Simulation summary

| Crystal | Space group | System | measured | Functional | Remark | Result |
|---|---|---|---|---|---|---|
| cadmium metastannate (CdSnO$_3$) | P2$_1$/m | - | CdSnO3 (phase not stated): bulk modulus 185 GPa | PBEsol | - | K$_0$ 109 GPa |
| hafnium platinum sulfide Hf$_3$PtS$_8$ | P2/m | - | - | optB88-vdW | - | harmonic average of the effective mass of holes over crystal directions 1.003 mₑ |
| hafnium indium gallium nitride Hf$_6$InGaN | F$\bar{4}$3m | - | - | PET-OMat-S (machine-learned potential) | - | modulus of rigidity (Hill average) 40.88 GPa; Young's modulus E in the Hill approximation 110.8 GPa; max. Γ phonon freq. (computed cell) 482.8 1/cm; excess enthalpy over a mechanical mixture of Fm$\bar{3}$m Hf$_6$In$_2$N and Fm$\bar{3}$m Hf$_6$Ga$_2$N 6.156 meV/atom; Hill-averaged Poisson ratio 0.356; longitudinal sound velocity v$_l$ (polycrystalline) 3.858 km s⁻¹ |
| intermetallic Nb$_3$Rh | Fm$\bar{3}$m | (110) facet, 6.8 Å film | - | BEEF-vdW | - | density of states N(E) averaged over approximately E$_F$ ± 0.2 eV 1.136 states/eV per atom |
| Pt$_2$S$_2$SeTe | Cm | neutral $\mathrm{Se_{Te}}$ defect (site 2 of 2), 36-atom cell | - | r2SCAN+rVV10 | - | average nearest-neighbor outward relaxation at the defect site -0.015 Å; largest host-atom relaxation distance 0.055 Å |
| lead cadmium tin selenide Pb$_3$CdSn$_2$Se$_6$ | P1 | $\mathrm{Ga_{Pb}}$ defect (site 1 of 3), 1 in 6 | - | r2SCAN | - | energy of substitution 1.0 eV |
| Rb2Se5 | C2/m | - | - | revTPSS | - | harmonic average of the effective mass of holes over crystal directions 0.579 mₑ |
| NiF4 | P-1 | O substituting for F (3-fold site), 1 in 28 | - | HSE12 | doubtful | calculated largest energy gap near the Fermi level 3.698 eV |
| manganese aluminum germanide MnAl$_2$Ge | Cmcm | - | - | PBEsol+DMFT | - | highest long-lived on-site d-electron moment in the paramagnetic (PM) phase 0.654 μ_B; instantaneous d-shell moment (maximum over sites) 1.963 μ_B; quasiparticle mass enhancement factor m*/m$_b$ 1.912 |
| Mg2CdSe2Te | Cmc21 | (100) surface, 13.0 Å film | - | r2SCAN | - | conduction band minimum below the vacuum level 3.4 eV |
| TiNb3C2As2 | P3m1 | (11-20) surface, 6.5 Å film | - | HSE06 | - | calculated bandgap 0.0 eV |
| NdZnAsO | P4/nmm | (101) facet, 3.6 Å film | bulk NdZnAsO (P4/nmm): optical gap 1.9 eV (roughly, at an unstated temperature, by optical measurement) | PBEsol+SOC | - | calculated bandgap 0.2 eV |
| KEuSiS$_4$ | P2$_1$/m | - | - | PBEsol | - | density of states N(E) averaged over approximately E$_F$ ± 0.4 eV 1.190 states/eV per atom; spin polarization around the Fermi energy 88.16 %; maximum local spin moment 6.465 μ_B |
| intermetallic YScPd$_2$ | Fm$\bar{3}$m | neutral $\mathrm{V_{Sc}}$ defect, 32-atom cell | - | r2SCAN | - | average nearest-neighbor outward relaxation at the defect site 0.223 Å; largest host-atom relaxation distance 0.223 Å |
| TaRu5Si4 | P4/mmm | (110) surface, 8.2 Å film | - | HISS | - | calculated bandgap 0.0 eV |
| intermetallic TaW$_5$Mo$_6$ | Immm | neutral $\mathrm{V_{W}}$ defect (site 1 of 3), 24-atom cell, from the pure elements | - | PET-OMat-S (machine-learned potential) | - | E$_{form}$ 3.7 eV |
| MgPd2Cu | Fm-3m | - | - | r2SCAN | - | density of states N(E) averaged over approximately E$_F$ ± 0.2 eV 0.170 states/eV per atom; Fermi velocity averaged over the Fermi surface 10.13 10⁵ m/s |
| BiTeSe$_4$ | P$\bar{1}$ | - | - | rVV10 | - | K$_0$ 37 GPa |
| Ba4Mn3NiAs4N2 | P1 | - | - | PBEsol | doubtful | formation energy from the elements -0.8 eV atom⁻¹ |
| intermetallic Ca$_3$RhSn$_3$ | C2/m | (110) facet, 8.4 Å film | - | r2SCAN | - | electron work function 2.5 eV |
| intermetallic Ti$_4$IrCo | P4/mmm | $\mathrm{Hf_{Ti}}$ defect (next to 4 Co, 1 Ir and 9 Ti), 1 in 16 | - | r2SCAN | - | energy of substitution 0.3 eV |
| tetragonal strontium hafnium oxide | - | $\mathrm{Ir_{Sr}}$ defect, 1 in 6 | - | PBEsol | doubtful: the cell, or its vacuum, may be too small for this result | average distance from the dopant site to its 8 nearest neighbors 2.599 Å |
| Al$_2$Ga$_4$N$_2$P$_3$As | P1 | - | - | PET-OMat-S+D3(BJ) (machine-learned potential) | - | atomic volume 17 Å3/atom |
| aluminium monoxycarbide (Al$_2$CO) | I$\bar{4}$2d | (110) facet, 9.4 Å film | - | rVV10 | - | conduction band minimum below the vacuum level 4.0 eV |
| RbNaCdSe2 | Cccm | - | - | PBEsol | - | atomic volume 29 Å3/atom |
| intermetallic MgCu$_9$Sn$_2$ | R$\bar{3}$m | $\mathrm{Zn_{Cu}}$ defect (site 1 of 3), 11.1% Zn | - | HSE06 | - | density of states N(E) averaged over approximately E$_F$ ± 0.4 eV 0.251 states/eV per atom |
| Cd$_8$S$_4$SeTe$_3$ | Cm | - | - | HSE06 | - | formation energy from the elements -0.7 eV atom⁻¹ |
| intermetallic ZrAuIn | P$\bar{6}$2m | - | - | PBEsol | - | atomic volume 20 Å3/atom |
| rocksalt niobium(IV) carbide | - | - | a = 4.47 Å (face centered cubic), density 7.788 g/cm³ | PBEsol | - | a 4.448 Å; calculated density 7.917 g/cm^3; ⟨d$_{NN}$⟩ 2.224 Å; mean Nb–neighbor distance (6 nearest neighbors) 2.224 Å |
| intermetallic Ta$_2$Ru$_3$Al | P4/mmm | - | - | PBEsol | - | elastic stiffness constant C$_{33}$ 374.0 GPa; elastic stiffness constant C$_{44}$ 106.0 GPa; Hill-averaged Poisson ratio 0.344; longitudinal sound velocity v$_l$ (polycrystalline) 5.360 km s⁻¹; S-wave velocity of the polycrystalline material 2.614 km s⁻¹; Debye characteristic temperature from elastic data 356.6 K |
| rubidium zirconium bromide Rb$_2$ZrBr$_6$ | Fm$\bar{3}$m | (111) facet, 6.1 Å film | - | GW (G0W0@r2SCAN) | - | calculated bandgap 6.2 eV |
| Na3Ba2SrAsSb2 | Amm2 | - | - | MS0 | - | harmonic average of the effective mass of holes over crystal directions 0.317 mₑ; excess enthalpy over a mechanical mixture of P$\bar{6}$2m Na$_3$Ba$_3$AsSb$_2$ and P$\bar{6}$2m Na$_3$Sr$_3$AsSb$_2$ 1.336 meV/atom |